compound & space group & system & experiment & method & remark & highest optical phonon frequency at Γ [1/cm] \\
\hline
GaTe & P63/mmc & on the lattice of GaSe & unstrained GaTe (C2/m): highest zone-centre phonon 284 cm⁻¹ (Raman scattering) & PBE+D3(BJ) & without LO-TO splitting & 329 \\
WSSe & - & 2D sheet, +1.5% biaxial strain in its plane & - & Stillinger-Weber (force field) & without LO-TO splitting & 483 \\
BiSbS$_3$ & R3m & on the lattice of BiSbSe3 & - & PBE+D3 & without LO-TO splitting & 243 \\
SnSb$_2$S$_2$Te$_2$ & - & 2D sheet, -0.5% biaxial strain in its plane & - & PET-OMAD-S (machine-learned potential) & without LO-TO splitting & 239 \\
AlN & F-43m & +2% uniaxial strain along [001], other dimensions held & AlN (F-43m): highest zone-centre phonon 646 cm⁻¹ (film, infrared spectroscopic ellipsometry) & DFT-PBE & without LO-TO splitting & 624 \\
GeSb$_2$S$_4$ & I$\bar{4}$m2 & - & - & PET-MAD-S 1.6 (machine-learned potential) & without LO-TO splitting & 228 \\
rocksalt NbC & - & at 1.5 GPa & NbC (Fm-3m) at ambient pressure: zone-centre TO phonon 17 THz (zone-centre optical mode, TO and LO not distinguished) & MEAM (force field) & without LO-TO splitting & 531 \\
Lu$_2$YLaO$_6$ & P4/mmm & - & - & DFT-r2SCAN & without LO-TO splitting & 801 \\
L12 AuCu3 & Pm-3m & +2% uniaxial strain along [001] & - & EAM (force field) & without LO-TO splitting & 229 \\
Sb2AlAs3 & I-4m2 & - & - & DFT-PBE & without LO-TO splitting & 324 \\
WTaO$_5$ & Amm2 & - & - & CHGNet 0.3.0 (machine-learned potential) & without LO-TO splitting & 788 \\
ScSbSeTe2 & R3m & - & - & DFT (LDA) & without LO-TO splitting & 245 \\